Computed values

GaAlBN₃ (#156); mBJ; effective mass of electrons: 0.33 m_e
NdAlO₃ (neodymium aluminate) (#167); DFT (PBE); computed bandgap: 0.60 eV
GeIn₂Te₄, 2D form, -0.75% biaxial strain in its plane; r2SCAN meta-GGA; electron work function: 5.28 eV
InGaAlSb₃ (#156), +1.5% biaxial strain in the (0001) plane; DFT (PBE); volume: 33.0 Å³ per atom
Ru₁₁Mo (#25), +2% uniaxial strain along [100]; CHGNet 0.3.0 (machine-learned potential); E_strain: 2.708 meV/atom; uniaxial stress (tension positive): 2.743 GPa
NaAuC₂N₂ (#148), at 5 GPa; HSE06 hybrid DFT; computed Eg^dir: 1.274 eV
CoGe₂NiSi₄ (#6); DFT (PBE); calculated density: 5.009 g/cm3; mean nearest-neighbour distance: 2.327 angstrom; cell parameter a: 4.891 angstrom; cell parameter along the b axis: 3.795 angstrom; unit cell dimension c: 6.716 angstrom; β (conventional cell): 93.69 °
TiAl (titanium aluminide) (#187), -2% biaxial strain in the (0001) plane; DFT (PBEsol); volume: 15.7 Å³ per atom
ZnSiCl6 (P3); AM05 (remark: doubtful: it includes the strain energy of another functional's geometry); total-energy difference E − E(ordered R3̄): 13.80 meV/atom
In₃NPAs (#156); DFT (PBE); electronic density of states near the Fermi level (within about 0.2 eV): 0.117 states/eV per atom
MgTiO3 (Pm-3m), at 8 GPa; r2SCAN meta-GGA; volume: 10.7 Å³ per atom [lab value: MgTiO3 (R-3) at ambient pressure: volume 10.26 Å³/atom (diffraction)]
MgPbO2 (P4mm); SevenNet-0+D3(BJ) (machine-learned potential) (remark: without LO-TO splitting); ω_max(Γ): 542 cm^-1
Ge₃Si (#160), -3% biaxial strain in the (10-10) plane, other dimensions held; DFT (PBE); mean nearest-neighbour distance: 2.392 angstrom; shortest Ge–X distance (X in the first shell): 2.374 angstrom; longest Ge–X distance (X = first-shell neighbor): 2.442 angstrom
lanthanum dititanate pyrochlore, +2% biaxial strain in the (001) plane, other dimensions held; DFT (PBEsol); mean nearest-neighbour distance: 2.078 angstrom; shortest Ti–X distance (X in the first shell): 2.000 angstrom; longest Ti–X distance (X = first-shell neighbor): 2.017 angstrom
Y₄PN₃ (#221); SevenNet-l3i5 (machine-learned potential); frequency of the lowest Γ-point optical mode (negative values denote imaginary frequencies): 12.85 cm^-1
tetragonal barium titanium oxide (#99), -1.5% biaxial strain in the (001) plane; DFT (PBEsol); computed Eg^dir: 2.350 eV [lab value: unstrained BaTiO3 (P4mm): smallest direct gap 3.05 eV (298 K, optical absorption)]